First-principles data

MACE-MPA-0 (machine-learned potential) run on ZrSn2SiO8 (space group Cmm2) finished: shear modulus (Hill average) = 102.4 GPa, Young's modulus (Hill average) = 261.3 GPa, Poisson's ratio (Hill average) = 0.276, longitudinal speed of sound in a polycrystal = 7.536 km/s, transverse speed of sound in a polycrystal = 4.189 km/s, elastic Debye temperature = 615.4 K
SevenNet-l3i5 (machine-learned potential) run on δ-NbN, on the lattice of ZrN finished: shear modulus (Hill average) = 47.02 GPa, Young's modulus (Hill average) = 131.6 GPa, elastic constant C11 = 354.1 GPa, elastic constant C12 = 147.8 GPa, elastic constant C44 = 26.04 GPa, Poisson's ratio (Hill average) = 0.399 [measured: unstrained NbN (Fm-3m): shear modulus = 165 GPa (Voigt average of elastic constants measured by neutron scattering), C11 = 608 GPa (295 K, neutron scattering), C12 = 134 GPa (295 K, neutron scattering), C44 = 117 GPa (295 K, neutron scattering), Poisson's ratio = 0.26 (sound velocity); unstrained NbN (cubic, Fm-3m): Young's modulus = 360 GPa (298 K)]
MACE-MPA-0 (machine-learned potential) run on ordered Sc0.5In0.5N (space group R-3m) finished: shear modulus (Hill average) = 93.85 GPa, Young's modulus (Hill average) = 235.0 GPa, elastic constant C11 = 338.1 GPa, elastic constant C12 = 111.2 GPa, elastic constant C13 = 72.13 GPa, elastic constant C33 = 257.2 GPa
PET-OMat-S (machine-learned potential) run on Ni2AlFe (space group P4/mmm) finished: shear modulus (Hill average) = 74.37 GPa, Young's modulus (Hill average) = 193.8 GPa, elastic constant C11 = 247.4 GPa, elastic constant C12 = 92.53 GPa, elastic constant C13 = 147.0 GPa, elastic constant C33 = 207.1 GPa
PBEsol run on Cd2SeTe (space group P3m1) finished: shear modulus (Hill average) = 14.34 GPa, Young's modulus (Hill average) = 39.01 GPa, elastic constant C11 = 66.55 GPa, elastic constant C12 = 38.64 GPa, elastic constant C13 = 32.59 GPa
SevenNet-0 (machine-learned potential) run on Ti2Mo9Cu (space group C2/m) finished: shear modulus (Hill average) = 32.41 GPa, Young's modulus (Hill average) = 92.59 GPa, Poisson's ratio (Hill average) = 0.428, longitudinal speed of sound in a polycrystal = 5.331 km/s, transverse speed of sound in a polycrystal = 1.885 km/s, elastic Debye temperature = 255.7 K
SevenNet-0 (machine-learned potential) run on ordered NiGe0.125Si0.875 (space group Pm) finished: shear modulus (Hill average) = 37.04 GPa, Young's modulus (Hill average) = 103.2 GPa, Poisson's ratio (Hill average) = 0.393, longitudinal speed of sound in a polycrystal = 5.830 km/s, transverse speed of sound in a polycrystal = 2.444 km/s, elastic Debye temperature = 355.9 K
PET-OMat-S (machine-learned potential) run on Cs2Zn3GeAs4 (space group C222) finished: shear modulus (Hill average) = 15.50 GPa, Young's modulus (Hill average) = 38.99 GPa, Poisson's ratio (Hill average) = 0.258, longitudinal speed of sound in a polycrystal = 3.049 km/s, transverse speed of sound in a polycrystal = 1.742 km/s, elastic Debye temperature = 191.8 K
PET-OMat-S (machine-learned potential) run on ordered CdS0.6Te0.4 (space group R3m) finished: shear modulus (Hill average) = 14.51 GPa, Young's modulus (Hill average) = 39.18 GPa, elastic constant C11 = 63.19 GPa, elastic constant C12 = 35.28 GPa, elastic constant C13 = 30.43 GPa, elastic constant C33 = 75.37 GPa
PET-OMat-S (machine-learned potential) run on VCrSi2 (space group P21) finished: shear modulus (Hill average) = 96.38 GPa, Young's modulus (Hill average) = 244.2 GPa
SevenNet-0 (machine-learned potential) run on CrMoN2 (space group Pmm2) finished: shear modulus (Hill average) = 95.17 GPa, Young's modulus (Hill average) = 261.3 GPa, Poisson's ratio (Hill average) = 0.373, longitudinal speed of sound in a polycrystal = 7.785 km/s, transverse speed of sound in a polycrystal = 3.507 km/s, elastic Debye temperature = 557.2 K
MACE-MPA-0 (machine-learned potential) run on Zr5C2O3 (space group R-3m) finished: shear modulus (Hill average) = 85.57 GPa, Young's modulus (Hill average) = 227.7 GPa, elastic constant C11 = 369.2 GPa, elastic constant C12 = 179.3 GPa, elastic constant C13 = 160.4 GPa, elastic constant C33 = 295.1 GPa
EAM (force field) run on Fe3Pd (space group P-3m1) finished: shear modulus (Hill average) = 41.77 GPa, Young's modulus (Hill average) = 112.8 GPa, elastic constant C11 = 191.9 GPa, elastic constant C12 = 121.0 GPa, elastic constant C13 = 72.80 GPa, elastic constant C33 = 212.1 GPa
PBEsol run on TiN (space group Fm-3m), on the lattice of InN (remark: doubtful) finished: shear modulus (Hill average) = 53.97 GPa, Young's modulus (Hill average) = 121.0 GPa, elastic constant C11 = 73.60 GPa [measured: unstrained TiN (cubic, Fm-3m): shear modulus = 192 GPa; unstrained TiN (rock-salt, Fm-3m): Young's modulus = 466 GPa]
EAM (force field) run on FeCoPt2 (space group Cmmm) finished: shear modulus (Hill average) = 60.72 GPa, Young's modulus (Hill average) = 167.1 GPa, Poisson's ratio (Hill average) = 0.376, longitudinal speed of sound in a polycrystal = 4.319 km/s, transverse speed of sound in a polycrystal = 1.928 km/s, elastic Debye temperature = 276.6 K
PET-OMAD-S (machine-learned potential) run on In4PAsSb2 (space group R3m) finished: shear modulus (Hill average) = 20.94 GPa, Young's modulus (Hill average) = 54.78 GPa, elastic constant C11 = 78.50 GPa, elastic constant C12 = 32.86 GPa, elastic constant C13 = 29.50 GPa, elastic constant C33 = 88.28 GPa
PBE run on matlockite-type SrFCl finished: shear modulus (Hill average) = 22.67 GPa, Young's modulus (Hill average) = 58.59 GPa, elastic constant C11 = 81.66 GPa, elastic constant C12 = 25.07 GPa, elastic constant C13 = 36.43 GPa [measured: C11 = 93.8 GPa (ultrasonic and Brillouin scattering), C12 = 29.6 GPa (ultrasonic and Brillouin scattering)]
PET-OMat-S+D3(BJ) (machine-learned potential) run on ZrO2 (space group P42/nmc) finished: shear modulus (Hill average) = 74.85 GPa, Young's modulus (Hill average) = 197.3 GPa, elastic constant C11 = 364.7 GPa, elastic constant C12 = 212.8 GPa, elastic constant C13 = 60.47 GPa, elastic constant C33 = 286.1 GPa [measured: Young's modulus = 214 GPa (tetragonal, ceramic, unirradiated, near-surface layer, nanoindentation); ZrO2 (monoclinic, P21/c): shear modulus = 96.5 GPa]
SevenNet-l3i5 (machine-learned potential) run on Mo (space group Im-3m) finished: shear modulus (Hill average) = 32.82 GPa, Young's modulus (Hill average) = 94.64 GPa, elastic constant C11 = 376.2 GPa, elastic constant C12 = 219.3 GPa, elastic constant C44 = 16.63 GPa [measured: shear modulus = 116 GPa (bcc), Young's modulus = 343 GPa (298 K, wire), C11 = 455 GPa (single crystal), C12 = 179 GPa (single crystal), C44 = 110 GPa (bcc, single crystal, 298 K)]
PBE run on InGaAs2 (space group P3m1) (remark: doubtful) finished: shear modulus (Hill average) = 27.64 GPa, Young's modulus (Hill average) = 70.58 GPa, elastic constant C11 = 89.11 GPa, elastic constant C12 = 40.37 GPa, elastic constant C13 = 24.96 GPa, elastic constant C33 = 115.9 GPa
SevenNet-0 (machine-learned potential) run on ScIn2AlO6 (space group R3) finished: shear modulus (Hill average) = 70.28 GPa, Young's modulus (Hill average) = 184.4 GPa, elastic constant C11 = 291.6 GPa, elastic constant C12 = 141.6 GPa, elastic constant C13 = 103.7 GPa, elastic constant C33 = 219.6 GPa
PET-OMat-S (machine-learned potential) run on MgCr4S6 (space group R-3) finished: shear modulus (Hill average) = 48.97 GPa, Young's modulus (Hill average) = 114.3 GPa, elastic constant C11 = 117.6 GPa, elastic constant C12 = 25.73 GPa, elastic constant C13 = 25.62 GPa, elastic constant C33 = 126.0 GPa
PBEsol run on Cu2ScAlO4 (space group P-3m1) finished: shear modulus (Hill average) = 56.46 GPa, Young's modulus (Hill average) = 151.5 GPa, elastic constant C11 = 230.8 GPa, elastic constant C13 = 108.0 GPa, elastic constant C33 = 476.5 GPa
EAM (force field) run on AgCuAl2 (space group Pmm2) (remark: doubtful: it relaxed to a cell whose proportions differ from the given one's by over 8%) finished: shear modulus (Hill average) = 33.40 GPa, Young's modulus (Hill average) = 91.14 GPa, Poisson's ratio (Hill average) = 0.364, longitudinal speed of sound in a polycrystal = 5.132 km/s, transverse speed of sound in a polycrystal = 2.371 km/s, elastic Debye temperature = 317.3 K